Crystal & Symmetry & Case & expt. & Method & Remark & Result \\
\hline
CaLa2HfZn4 & R-3m & +2% uniaxial strain along [0001] & - & PBEsol & - & volume 23 Å³ per atom \\
fluorite-type PtSn2 & Fm-3m & -2.4% biaxial strain in the (001) plane, other dimensions held & - & PBEsol & - & lowest optical phonon at the zone centre (negative if imaginary) 146.3 cm⁻¹ \\
CoAgCu2 & Pmm2 & +0.8% uniaxial strain along [001] & - & PBEsol & - & volume 13 Å³ per atom \\
AlB7As8 & Fmm2 & - & - & PBE+D3(BJ) & doubtful: the gap is so narrow that the bands may be inverted & hole mass (harmonic mean over directions) 0.563 m_e \\
C3Si5 & P-43m & +1.5% biaxial strain in the (001) plane & - & Tersoff (force field) & - & volume 13 Å³ per atom \\
indium gallium antimonide In2GaSb3 & P3m1 & - & - & r2SCAN & - & formation energy -0.2 eV per atom \\
barium strontium zirconium oxide BaSrZr2O6 & P4/mmm & +3.6% biaxial strain in the (001) plane, other dimensions held & - & r2SCAN & - & mean distance to the nearest neighbour 2.298 Å; shortest distance from Sr to its first shell of neighbours 2.974 Å; longest distance from Sr to its first shell of neighbours 3.061 Å \\
potassium bismuth ruthenium oxide KBiRu2O6 & Imm2 & -1.5% uniaxial strain along [001] & - & rSCAN & - & net magnetic moment 0.4 μB per atom \\
silver mercury hydride AgHgH3 & Pm-3m & - & - & PBE & doubtful: it includes the strain energy of another functional's geometry & formation energy 0.7 eV per atom \\
Ca2K3O6Sb & Fddd & - & - & MACE-MPA-0+D3(BJ) (machine-learned potential) & - & lowest optical phonon at the zone centre (negative if imaginary) 83.75 cm⁻¹ \\
CsLiSe2 & P63/mmc & - & - & LDA & - & calculated smallest direct gap 1.314 eV \\
C3Ge2HfSi4 & R3m & - & - & rev-vdW-DF2 & - & calculated band gap 0.0 eV \\
potassium tin chloride K2SnCl6 & Fm-3m & at 1 GPa & K2SnCl6 (Fm-3m) at ambient pressure: volume = 27.45 Å³/atom (diffraction) & PBEsol & - & volume 26 Å³ per atom \\
α-quartz O2Si & - & -0.8% biaxial strain in the (0001) plane & unstrained O2Si (P3221): volume = 12.57 Å³/atom (diffraction) & r2SCAN & - & volume 12 Å³ per atom \\
2H-Se2V & P63/mmc & on the lattice of TaSe2 & - & r2SCAN+rVV10 & - & net magnetic moment 0.3 μB per atom \\
PbBiInTe4 & I-4m2 & - & - & PBEsol & - & volume 34 Å³ per atom \\
GaInPSb & P3m1 & +1.2% biaxial strain in the (0001) plane & - & rSCAN & doubtful: the gap is so narrow that the bands may be crossed or inverted & calculated smallest direct gap 0.038 eV \\
theta-Al2O3 & - & at 10 GPa & Al2O3 (θ, C2/m) at ambient pressure: band gap = 7.4 eV & HSE06@PBE & - & calculated band gap 6.8 eV \\
Al2TeI2 & - & sheet & - & PW91 & - & calculated band gap 0.0 eV \\
PtSeTe & P3m1 & at 1 GPa & - & PBE+D3(BJ) & - & calculated band gap 0.0 eV \\
Al2AsP & P3m1 & - & - & GFN1-xTB (tight binding) & - & bulk modulus 69 GPa \\
C2GePb & P-4m2 & -2% uniaxial strain along [110] & - & PBEsol & - & volume 15 Å³ per atom \\
C2SiTi & P3m1 & +2% biaxial strain in the (0001) plane & - & PBEsol & - & calculated smallest direct gap 0.885 eV \\
barium calcium zirconium oxide BaCaZr2O6 & Imm2 & - & - & HSE06@PBE & - & calculated smallest direct gap 5.643 eV \\
ClMgN3Zr2 & P4/mmm & - & - & MACE-MPA-0 (machine-learned potential) & - & elastic constant C44 27.82 GPa; Poisson's ratio (Hill average) 0.298 \\
magnesium cobalt telluride MgCoTe2 & P-4m2 & - & - & PBEsol & not the ground state & formation energy -0.2 eV per atom \\
BaS & P63/mmc & started as wurtzite & BaS (Fm-3m): volume = 32.58 Å³/atom (diffraction) & LDA & - & volume 37 Å³ per atom \\
cesium zinc bromide Cs3ZnBr5 & I4/mcm & - & a = 9.633, c = 15.141 Å (X-ray diffraction) & r2SCAN & - & lattice constant a 9.679 Å; lattice constant c 15.21 Å; density 4.024 g/cm³; mean distance to the nearest neighbour 2.965 Å; shortest distance from Br to its first shell of neighbours 2.409 Å; longest distance from Br to its first shell of neighbours 3.803 Å \\
Cl2La2P2Sr & Cc & +1% biaxial strain in the (001) plane, other dimensions held & - & PBEsol & - & calculated band gap 1.1 eV \\
BN & Fmm2 & - & BN (phase not stated): density = 2.3 g/cm³ (ceramic, 298 K) & rev-vdW-DF2 & - & density 2.303 g/cm³; mean distance to the nearest neighbour 1.449 Å; lattice constant a 2.512 Å; lattice constant b 6.557 Å; lattice constant c 4.344 Å; shortest distance from B to another atom 1.449 Å \\
nickel platinum oxide NiPtO4 & - & 2D sheet, +2% biaxial strain in its plane & - & PBEsol & - & electron affinity 6.7 eV \\
HfO8SiZr2 & Pmm2 & on the lattice of HfZr2TiO8 & - & HSEsol & - & calculated band gap 2.6 eV \\